DFT results

According to GGA-PBEsol, WRu2Ni (P4/mmm, No. 123) (remark: without LO-TO splitting) has a highest phonon wavenumber at q = 0 (without LO–TO splitting) of 235 1/cm. According to SG4, NbMo7C4 (P3m1) has an electronic density of states near the Fermi level (within about 0.4 eV) of 0.447 states/eV per atom and an excess enthalpy over a mechanical mixture of P-3m1 Mo2C and P-3m1 Nb2C of -18.95 meV atom⁻¹. According to rev-vdW-DF2, InGaSSe (R3m, No. 160) (remark: without LO-TO splitting) has a highest phonon wavenumber at q = 0 (without LO–TO splitting) of 294 1/cm. At the HLE17 level, perovskite KZnF3 (Pm-3m) (+3% biaxial strain in the (001) plane, other dimensions held) shows a calculated minimum direct band gap of 6.655 eV. According to GGA-PBEsol, 4H-Ag (P63/mmc) (-1% biaxial strain in the (0001) plane) has a min. optical phonon freq. at Γ (imag. as negative) of 51.44 1/cm. At the GGA-PBEsol level, GaAl3N2As2 (P3m1, No. 156) shows a min. optical phonon freq. at Γ (imag. as negative) of 54.34 1/cm. According to BEEF-vdW, MgCdPd3Si (R3m, No. 160) has a volume of 16.9 Å3/atom. At the GGA-PBEsol level, InGaS2 (C2, No. 5) shows a vt (polycrystal) of 1.452 km s⁻¹ and an elastic Debye temperature θD of 160.3 K. According to r²SCAN, Sc3Zn2Cd (P4/mmm, No. 123) (on the lattice of Sc3Zn2In) has an average nearest-neighbor distance of 2.920 Å and a Cd-site bond length averaged over the 14 nearest neighbours of 3.234 Å. According to GFN1-xTB (tight binding), rocksalt GaN (Fm-3m, No. 225) (+1% uniaxial strain along [001]) has an energy relative to the unstrained structure of 0.607 meV atom⁻¹ and a longitudinal stress in uniaxial tension (+) or compression (−) of 1.752 GPa. At the PET-MAD-S 1.6 (machine-learned potential) level, thortveitite-type In2Si2O7 (-1% uniaxial strain along [001]) shows an energy relative to the unstrained structure of 0.556 meV atom⁻¹ and a longitudinal stress in uniaxial tension (+) or compression (−) of -1.462 GPa. According to r²SCAN, Ga2Al2As3Sb (Fmm2, No. 42) has a direction-averaged hole mass mh (harmonic mean) of 0.188 m₀. According to mBEEF, CrMn2Si (Fm-3m, No. 225) has a volume of 10.6 Å3/atom. At the r²SCAN level, BC8 Si (+3% uniaxial strain along [001]) shows a volume of 18.7 Å3/atom. Experiment gives unstrained Si (Ia-3) a volume of 18.26 Å³/atom (diffraction). According to MACE-MPA-0 (machine-learned potential), Sr2Zn2Al (Immm, No. 71) has a ΔHf of -0.24 eV/atom. At the HISS level, ZnIn3AsTe4 (P1, No. 1) shows a calculated energy band gap of 1.82 eV. At the r2SCAN+rVV10 level, Ti2SSe3 (P-3m1) (remark: without LO-TO splitting) shows a highest phonon wavenumber at q = 0 (without LO–TO splitting) of 362 1/cm. According to optB86b-vdW, TaZr3Mo3Al (R3) has an electronic density of states near the Fermi level (within about 0.2 eV) of 1.025 states/eV per atom. According to HSE, FeIr2Al3 (P4/mmm, No. 123) has a ΔHf of -0.78 eV/atom. According to GGA-PBEsol, Ce2N2Se (P-3m1) (-3% biaxial strain in the (0001) plane) has an energy relative to the unstrained structure of 27.07 meV atom⁻¹ and an average in-plane stress (σxx + σyy)/2 (tensile > 0) of -8.216 GPa. At the PET-OMAD-S (machine-learned potential) level, HfIrCu2 (P4/mmm, No. 123) shows a K0 of 181 GPa. According to DD-r2SCANH, Ca2Sc3GaTe8 (Pm) has a calculated minimum direct band gap of 1.684 eV. According to r2SCAN+D3(BJ), ZrClBr2 (Ama2) has an electronic density of states near the Fermi level (within about 0.4 eV) of 0.540 states/eV per atom and a highest phonon frequency at q = 0 for the cell used in the calculation of 306.9 1/cm. At the rVV10 level, SiH3Br (Cmc21, No. 36) (at 3 GPa) (remark: without LO-TO splitting) shows a highest phonon wavenumber at q = 0 (without LO–TO splitting) of 2281 1/cm. According to rev-vdW-DF2, Ti4IrZn3 (P4/mmm, No. 123) (remark: doubtful: it includes the strain energy of another functional's geometry) has a ΔHf of -0.36 eV/atom. According to DD-RSH-CAM, FrCs3Br4 (Cmmm, No. 65) (-2.25% biaxial strain in the (010) plane) has a calculated minimum direct band gap of 7.456 eV. According to r²SCAN, Ga2Sb (P63/mmc, No. 194) (-1.2% uniaxial strain along [0001]) (remark: doubtful) has a min. optical phonon freq. at Γ (imag. as negative) of -53.81 1/cm. According to rVV10, HfZrPtTeS5 (Cm, No. 8) has a volume of 23.6 Å3/atom. According to HSE03, MgZnSe2 (P-4m2, No. 115) has a calculated energy band gap of 2.66 eV. At the PET-MAD-S 1.6 (machine-learned potential) level, Be3ZnS3Te (R3m, No. 160) shows a ΔHf of -0.93 eV/atom. According to r²SCAN, CdSnO2 (I-42d, No. 122) has a ΔHf of -0.99 eV/atom. According to r²SCAN, Sr2RuGa (R3m, No. 160) (at 4.5 GPa) has a min. optical phonon freq. at Γ (imag. as negative) of 81.77 1/cm.